Simulation summary

crystal, space group, system, method, remark, result, lab value
3R-GaSe, -, biaxially strained by +2% in the (0001) plane, PBE+D3(BJ), -, lattice parameter a 3.855 angstrom; cell parameter along the c axis 23.49 angstrom, "unstrained GaSe (3-layer polytype, R3m): a = 3.755, c = 23.92 Å"
inverse spinel Mg2O4Sn, "Imma, No. 74", "Ga_Sn, substitution level 1/4", GGA-PBE, -, lattice parameter a 6.033 angstrom; length of lattice vector b 6.247 angstrom; cell parameter along the c axis 8.711 angstrom; average distance from the dopant site to its 6 nearest neighbors 2.046 angstrom; relative change in volume per atom -1.904 %, -
BC2Sc2, "I4/mmm, No. 139", "Zr_Sc, substitution level 1/10", r²SCAN, -, lattice parameter a 3.341 angstrom; cell parameter along the c axis 10.67 angstrom; average distance from the dopant site to its 5 nearest neighbors 2.336 angstrom; relative change in volume per atom 0.013 %, -
InAs, R-3m, "Sn substituting for In, under +0.8% of biaxial strain in the (111) plane, 12.5% Sn", GGA-PBEsol, -, lattice parameter a 4.030 angstrom; cell parameter along the c axis 9.724 angstrom; average distance from the dopant site to its 6 nearest neighbors 2.835 angstrom; relative change in volume per atom 0.183 %, -
N3Ti2Zr, "I4/mmm, No. 139", -, GGA-PBEsol, -, lattice parameter a 3.077 angstrom; cell parameter along the c axis 13.01 angstrom, -
Ge3N4, "I-43d, No. 220", "O_N, substitution level 1/16", GGA-PBE, -, lattice parameter a 6.941 angstrom; average distance from the dopant site to its 3 nearest neighbors 1.955 angstrom; relative change in volume per atom 1.909 %, -
NbO8Ti3, "Cmmm, No. 65", -, GGA-PBEsol, -, lattice parameter a 6.558 angstrom; length of lattice vector b 6.610 angstrom; cell parameter along the c axis 5.928 angstrom, -
Al5As2N3, "I-4m2, No. 119", -, GGA-PBE, -, lattice parameter a 3.528 angstrom; cell parameter along the c axis 23.66 angstrom; ρ 3.685 g/cm3; avg. NN distance rNN 2.100 angstrom; minimum distance between any two atoms 1.976 angstrom, -
ordered MoS0.75Se1.25, "P3m1, No. 156", -, PBE+D3(BJ), -, lattice parameter a 3.226 angstrom; cell parameter along the c axis 24.97 angstrom, -
CSi, "I-4m2, No. 119", "B_C, 25% B-doped, under +0.5% (001) epitaxial strain", GGA-PBE, -, lattice parameter a 3.112 angstrom; cell parameter along the c axis 4.569 angstrom; average distance from the dopant site to its 4 nearest neighbors 1.975 angstrom; relative change in volume per atom 4.399 %, -
tetragonal spinel Mn3O4, -, "Zn_Mn (site 1 of 2), dopant: Zn, 16.7%", r²SCAN, not the ground state, lattice parameter a 5.761 angstrom; cell parameter along the c axis 9.349 angstrom; average distance from the dopant site to its 4 nearest neighbors 1.988 angstrom; relative change in volume per atom -2.072 %, -
ordered Zr0.5Ti0.5O2, "P21/m, No. 11", -, GGA-PBEsol, -, lattice parameter a 6.194 angstrom; length of lattice vector b 3.849 angstrom; cell parameter along the c axis 9.369 angstrom; ρ 3.021 g/cm3; avg. NN distance rNN 1.887 angstrom; conventional unit cell angle β 91.72 °, "Zr0.5Ti0.5O2 (orthorhombic, Pbcn): density 5.15 g/cm³ (theoretical density from unit cell)"